HfTiSi$_2$O$_8$ (Immm, No. 71) by r2SCAN meta-GGA => directional harmonic mean hole mass ⟨1/m$_h$*⟩⁻¹ 1.806 m₀
BiSeCl (Pnma, No. 62), +2.25% [010]/[001] shear strain by PBE+D3(BJ) => directional harmonic mean hole mass ⟨1/m$_h$*⟩⁻¹ 1.087 m₀, energy difference ΔE with respect to the unstrained lattice 0.910 meV atom⁻¹, stress in shear 0.454 GPa
In3AlP4 (Amm2) by DFT (PBE) => directional harmonic mean hole mass ⟨1/m$_h$*⟩⁻¹ 0.177 m₀
Al$_6$Sb$_5$As (Pm, No. 6), [100] axis strained uniaxially by -1.5% by DFT (PBEsol) => directional harmonic mean hole mass ⟨1/m$_h$*⟩⁻¹ 0.183 m₀, energy difference ΔE with respect to the unstrained lattice 1.560 meV atom⁻¹, uniaxial normal stress (compression negative) -1.175 GPa
Ga$_3$AlS$_6$ (R3, No. 146) by r2SCAN meta-GGA => directional harmonic mean hole mass ⟨1/m$_h$*⟩⁻¹ 0.599 m₀
cuprite (Cu$_2$O), [110] axis strained uniaxially by -1% by DFT (PBEsol) => directional harmonic mean hole mass ⟨1/m$_h$*⟩⁻¹ 0.355 m₀, energy difference ΔE with respect to the unstrained lattice 0.023 meV atom⁻¹, uniaxial normal stress (compression negative) -0.085 GPa; vs experiment: unstrained Cu2O (cuprite, Pn-3m): hole mass 0.58 m_e
AlB3N4 (Imm2), at 2 GPa by revPBE+D3(BJ) (remark: doubtful) => directional harmonic mean hole mass ⟨1/m$_h$*⟩⁻¹ 1.137 m₀
MgZnSe$_2$ (R$\bar{3}$m, No. 166) by DFT (PBE) (remark: doubtful) => directional harmonic mean hole mass ⟨1/m$_h$*⟩⁻¹ 0.597 m₀
SnF$_4$ (I4/mmm, No. 139), biaxially strained by +1.6% in the (001) plane by r2SCAN+D3(BJ) (remark: doubtful) => directional harmonic mean hole mass ⟨1/m$_h$*⟩⁻¹ 3.236 m₀
Ba$_3$ZrTi$_2$O$_9$ (Cmm2, No. 35) by GLLB-SC (remark: doubtful) => directional harmonic mean hole mass ⟨1/m$_h$*⟩⁻¹ 1.527 m₀
TaVO$_5$ (Pmm2, No. 25) by r2SCAN meta-GGA => directional harmonic mean hole mass ⟨1/m$_h$*⟩⁻¹ 2.424 m₀
TaNbO$_5$ (Pm, No. 6), [100] axis strained uniaxially by -1.5% by GLLB-SC (remark: doubtful) => directional harmonic mean hole mass ⟨1/m$_h$*⟩⁻¹ 2.547 m₀
AlGa$_3$O$_6$ (R3, No. 146), biaxially strained by -2% in the (0001) plane by DFT (PBE) => directional harmonic mean hole mass ⟨1/m$_h$*⟩⁻¹ 1.377 m₀, energy difference ΔE with respect to the unstrained lattice 11.63 meV atom⁻¹, half-trace of the in-plane stress tensor (compression negative) -9.820 GPa
Ca$_2$SrTi$_3$O$_9$ (Amm2, No. 38), [100] axis strained uniaxially by -3% by DFT (PBEsol) => directional harmonic mean hole mass ⟨1/m$_h$*⟩⁻¹ 1.249 m₀, energy difference ΔE with respect to the unstrained lattice 8.722 meV atom⁻¹, uniaxial normal stress (compression negative) -7.694 GPa
TiSiO4 (P63) by DFT (PBE) (remark: doubtful) => directional harmonic mean hole mass ⟨1/m$_h$*⟩⁻¹ 1.673 m₀
Ru$_4$GeSi$_3$ (R3, No. 146) by r2SCAN+rVV10 (remark: doubtful: the gap is so narrow that the bands may be inverted) => directional harmonic mean hole mass ⟨1/m$_h$*⟩⁻¹ 1.327 m₀
NaAg$_3$I$_4$ (P$\bar{4}$3m, No. 215), biaxially strained by +1.5% in the (001) plane, cell otherwise fixed by GFN1-xTB (tight binding) => directional harmonic mean hole mass ⟨1/m$_h$*⟩⁻¹ 0.773 m₀, energy difference ΔE with respect to the unstrained lattice 3.549 meV atom⁻¹, half-trace of the in-plane stress tensor (compression negative) 0.982 GPa
24R-SiC, biaxially strained by +3% in the (0001) plane by GFN1-xTB (tight binding) => directional harmonic mean hole mass ⟨1/m$_h$*⟩⁻¹ 0.771 m₀; vs experiment: unstrained SiC (6H, P63mc): hole mass 1 m_e (single overall value)
Ca$_3$BiPO$_8$ (R3m, No. 160) by LAK => directional harmonic mean hole mass ⟨1/m$_h$*⟩⁻¹ 3.328 m₀
Sr$_2$H$_3$I (P$\bar{3}$m1, No. 164), +2% strain along the [1$\bar{1}$00] axis, no transverse cell relaxation by r2SCAN meta-GGA => directional harmonic mean hole mass ⟨1/m$_h$*⟩⁻¹ 0.380 m₀
In$_3$AlP$_3$As (P3m1, No. 156) by GLLB-SC => directional harmonic mean hole mass ⟨1/m$_h$*⟩⁻¹ 0.222 m₀
Li$_2$TaNbO$_6$ (P4/mmm, No. 123) by DFT-LDA (remark: doubtful) => directional harmonic mean hole mass ⟨1/m$_h$*⟩⁻¹ 1.542 m₀
CdTeMoO$_6$, 2D sheet by DFT-LDA (remark: doubtful) => directional harmonic mean hole mass ⟨1/m$_h$*⟩⁻¹ 2.502 m₀
Ga$_3$AlN$_4$ (R$\bar{3}$m, No. 166), biaxially strained by +1.5% in the (0001) plane by rVV10 => directional harmonic mean hole mass ⟨1/m$_h$*⟩⁻¹ 0.737 m₀
ZnAl$_2$ZrN$_4$ (Pm, No. 6), at 9 GPa by RPBE (remark: doubtful) => directional harmonic mean hole mass ⟨1/m$_h$*⟩⁻¹ 1.988 m₀
Mo$_2$SSe$_2$Te (P2$_1$/m, No. 11), biaxially strained by +2.4% in the (001) plane, cell otherwise fixed by LAK => directional harmonic mean hole mass ⟨1/m$_h$*⟩⁻¹ 0.955 m₀
In$_3$AlN$_4$ (P3m1, No. 156) by r2SCAN meta-GGA => directional harmonic mean hole mass ⟨1/m$_h$*⟩⁻¹ 0.241 m₀, Voigt–Reuss–Hill shear modulus 64.47 GPa, E$_{VRH}$ 169.6 GPa, elastic stiffness c11 239.2 GPa, elastic stiffness c12 110.1 GPa
GaKO$_2$ (P6$_3$/mmc, No. 194) by SCAN => directional harmonic mean hole mass ⟨1/m$_h$*⟩⁻¹ 1.806 m₀
BaCaHf$_2$O$_6$ (Amm2, No. 38) by DFT (PBEsol) (remark: doubtful: two programs disagree under PBEsol) => directional harmonic mean hole mass ⟨1/m$_h$*⟩⁻¹ 1.860 m₀
c-HfO$_2$ by r2SCAN meta-GGA => directional harmonic mean hole mass ⟨1/m$_h$*⟩⁻¹ 0.690 m₀
CaSnPbCl$_6$ (P312, No. 149) by DFT (PBEsol) (remark: doubtful) => directional harmonic mean hole mass ⟨1/m$_h$*⟩⁻¹ 0.851 m₀
Al3GaP4 (P-43m), +0.8% biaxial strain in the (111) plane by r2SCAN+D4 => directional harmonic mean hole mass ⟨1/m$_h$*⟩⁻¹ 0.330 m₀